DFT results

We ran GGA-PBEsol on hexagonal lithium borocarbide (P6_3/mmc) (at 3 GPa) and found that its lattice parameter a is 2.730 Å, its unit cell dimension c is 6.846 Å, its mass density is 2.237 g/cm^3, its average nearest-neighbour interatomic distance is 1.826 Å, its minimum first-shell coordination distance d_min of Li is 2.327 Å and its longest Li bond length in the first coordination shell is 2.327 Å. As measured, LiBC (P63/mmc) at ambient pressure has a = 2.75, c = 7.054 Å (Rietveld refinement of powder diffraction).